When Ti4Ga3Hg (I4/mmm) is calculated with BEEF-vdW, the calculated E_gap is 0.00 eV.
We ran r²SCAN on Zr2RhP (Amm2) and found that its calculated E_gap is 0.00 eV.
We ran r²SCAN on K2HfWO6 (Fm-3m) and found that its calculated E_gap is 2.43 eV.
We ran HSE on Ga7P4As2Sb (R3m) and found that its calculated E_gap is 0.57 eV.
When Ag2InAlSe4 (I-4) is calculated with PBE0-1/3, the calculated E_gap is 2.82 eV.
We ran PBEsol+DMFT on YMn2Si2 (Fmmm) and found that its calculated E_gap is 0.00 eV.
Experimentally, CuSbS2 (Pnma) has a band gap of 1.5 eV (direct, p-type). When chalcostibite CuSbS2 (Pnma) is calculated with HSE, the calculated E_gap is 1.60 eV.
When Sr2CdBi2 (Cmc21) (on the lattice of Sr2CdSb2) is calculated with optB88-vdW, the calculated E_gap is 0.15 eV.
We ran mBJ on PNO2F6 (Cmmm) and found that its calculated E_gap is 4.21 eV.
When CsRbAgSb (Ama2) (+1.5% isotropic strain within the (001) plane) is calculated with GGA-PBEsol, the calculated E_gap is 1.19 eV.
When CrSn4 (Im-3m) is calculated with LDA, the calculated E_gap is 0.00 eV.
We ran HISS+SOC on MgHg4Se4Te (I-4m2) (+2.4% isotropic strain within the (001) plane) and found that its calculated E_gap is 0.43 eV.
We ran HISS on Nb2Ag (I4/mcm) (at the lattice parameters of Nb2Pd) and found that its calculated E_gap is 0.00 eV.
When PtAg (P63/mmc) is calculated with HISS, the calculated E_gap is 0.00 eV.
We ran vdW-DF-cx on Pt7Ni2 (P-31m) (under 2.5 GPa) and found that its calculated E_gap is 0.00 eV.
When Mg2Cd3S4Se (Imm2) is calculated with HSE, the calculated E_gap is 2.65 eV.
When two-layer pseudowollastonite (CaSiO3) (+2% isotropic strain within the (001) plane) is calculated with optB86b-vdW, the calculated E_gap is 4.78 eV.
When CaIr2SiGe (I4mm) is calculated with vdW-DF-cx, the calculated E_gap is 0.00 eV.
When Ga3P2As (I-4m2) is calculated with optB88-vdW, the calculated E_gap is 1.26 eV.
When ZrAgSn (I4mm) (at the lattice parameters of ZrAgAl) is calculated with HSE, the calculated E_gap is 0.00 eV.
In experiments on unstrained SrO (Fm-3m), the band gap is 5.7 eV. We ran HSE on SrO (P63/mmc) (at the lattice parameters of BaO) and found that its calculated E_gap is 3.27 eV.
As measured, unstrained HfSe2 (1T octahedral layered, P-3m1) has a band gap of 1.13 eV. When CdI2-type HfSe2 (uniaxial [11-20] strain of -1.5%) is calculated with HSE06+D3(BJ), the calculated E_gap is 0.96 eV.
We ran HSE on La2TeS (R-3m) and found that its calculated E_gap is 0.00 eV.
We ran HSE12s on Zn2Hg4Se5Te (P3m1) and found that its calculated E_gap is 0.00 eV.